Crystal	Symmetry	Case	observed	Functional	Remark	Result
TiWN	P3m1	-	-	WC	-	mean density of states in a window of roughly ±0.2 eV centred on EF 0.404 states/eV per atom; mean Fermi velocity ⟨vF⟩ 5.417 10⁵ m/s
AgLiNbZr	Pmm2	-1% biaxial strain in the (100) plane	-	DFT-r2SCAN	-	calculated bandgap 0.00 eV
BrCdI	-	atomically thin sheet, -0.8% biaxial strain in its plane	-	DFT-PBEsol	-	lowest optical phonon frequency at Γ (imaginary shown as negative) 61.71 cm^-1
CdSeSnTe	R3m	-	-	vdW-DF-cx	-	calculated bandgap 0.00 eV
Se2Te2Ti5	C2/m	-2.4% biaxial strain in the (100) plane	-	PET-OMAD-S (machine-learned potential)	-	energy relative to the unstrained structure 9.699 meV per atom; half-trace of the in-plane stress tensor (compression negative) -3.622 GPa
wurtzite SiGe	P63mc	+1% uniaxial strain along [1-100]	-	GW (G0W0 from PBEsol)	-	calculated minimum direct band gap 0.806 eV
Cd2SeTe	R3m	+2% biaxial strain in the (0001) plane, other dimensions held	-	HSE06@PBE	-	calculated bandgap 0.73 eV
O3Pb2Zn	C2/m	-	-	LAK	doubtful	mh* (harmonic average over directions) 1.202 m_e
HfNPPb	-	atomically thin sheet, -1.5% biaxial strain in its plane	-	MACE-MPA-0 (machine-learned potential)	-	energy relative to the unstrained structure 4.155 meV per atom; average in-plane stress (tensile positive) -1.689 N/m
HgMgS2	R3m	-3% biaxial strain in the (0001) plane	-	DFT (LDA)	-	energy relative to the unstrained structure 13.85 meV per atom; half-trace of the in-plane stress tensor (compression negative) -3.066 GPa
AgAsO3	R3m	-	-	DFT-r2SCAN	doubtful	mh* (harmonic average over directions) 2.714 m_e
CuAu-ordered AlGaN2	-	-	-	RPBE	-	calculated bandgap 3.04 eV
CrMoSb4	P2/m	-	-	DFT-r2SCAN	-	total magnetic moment per atom 0.00 Bohr magnetons per atom
MgZnO2	R3m	+2% biaxial strain in the (10-10) plane	-	DFT-PBE	-	energy relative to the unstrained structure 5.465 meV per atom; half-trace of the in-plane stress tensor (compression negative) 3.652 GPa
Ta	Im-3m	-	-	DFT-PBE	-	mean density of states in a window of roughly ±0.2 eV centred on EF 1.356 states/eV per atom; mean Fermi velocity ⟨vF⟩ 5.852 10⁵ m/s
AsCdGeP	R3m	-	-	DFT-r2SCAN	-	calculated bandgap 0.00 eV
Si3Sn2	Cm	+2% biaxial strain in the (001) plane	-	SevenNet-0 (machine-learned potential)	without LO-TO splitting	maximum zone-center phonon frequency (no LO-TO splitting) 430 cm^-1
wurtzite AlP	P63mc	-	-	DFT-PBEsol	-	Hill-averaged shear modulus GH 43.81 GPa; Hill Young's modulus EH 112.5 GPa; c11 151.4 GPa; c12 61.20 GPa; c13 46.15 GPa
HfZrO4	Cmmm	-	-	revTPSS	-	calculated bandgap 3.82 eV
h-ScN	P63/mmc	-	ScN (Fm-3m): highest zone-centre phonon 340.7 cm⁻¹ (film, spectroscopic ellipsometry)	DFT (LDA)	without LO-TO splitting	maximum zone-center phonon frequency (no LO-TO splitting) 520 cm^-1
Co5Pd3	C2/m	-	-	vdW-DF-cx	doubtful: it includes the strain energy of another functional's geometry	enthalpy of formation 0.11 eV/atom
C4Si3V	P3m1	-	-	PET-OMat-S (machine-learned potential)	-	Hill-averaged shear modulus GH 117.2 GPa; Hill Young's modulus EH 294.1 GPa; c11 403.6 GPa; c12 109.2 GPa; c13 84.66 GPa; c33 435.2 GPa
zinc-blende GaN	F-43m	+2.25% uniaxial strain along [001]	unstrained GaN (zincblende, wurtzite): hole mass 0.6 m_e (300 K)	r²SCAN+D3(BJ)	-	mh* (harmonic average over directions) 0.376 m_e; energy relative to the unstrained structure 3.122 meV per atom; axial stress under uniaxial loading (tensile positive) 4.062 GPa
C5NbSi4	I-4m2	-	-	DFT (LDA)	doubtful: it includes the strain energy of another functional's geometry	enthalpy of formation -0.04 eV/atom
NbSi6Ta2	C222	+1.6% biaxial strain in the (100) plane	-	DFT-PBE	-	average volume per atom 15.1 Å³/atom
O4SnZr	Pc	-	-	DFT-PBE	-	calculated bandgap 2.82 eV
GeNi4Si3	Amm2	+1.5% biaxial strain in the (001) plane, other dimensions held	-	DFT-r2SCAN	-	mean density of states in a window of roughly ±0.2 eV centred on EF 0.283 states/eV per atom; energy relative to the unstrained structure 5.705 meV per atom; half-trace of the in-plane stress tensor (compression negative) 5.060 GPa
O6Pb2TaY	Amm2	+1.5% uniaxial strain along [010]	-	PW91	-	calculated bandgap 2.75 eV
Bi2Pd2SrZr	R3m	-	-	PET-OMat-S (machine-learned potential)	-	average volume per atom 26.3 Å³/atom
AlCoCu	Pmmm	-	-	DFT-r2SCAN	-	total magnetic moment per atom 0.56 Bohr magnetons per atom
GeHfSi3Ta	Cm	-	-	DFT (LDA)	-	mean density of states in a window of roughly ±0.4 eV centred on EF 0.407 states/eV per atom
Ir2MgScY4	R-3m	-	-	SevenNet-l3i5 (machine-learned potential)	-	enthalpy of formation -0.39 eV/atom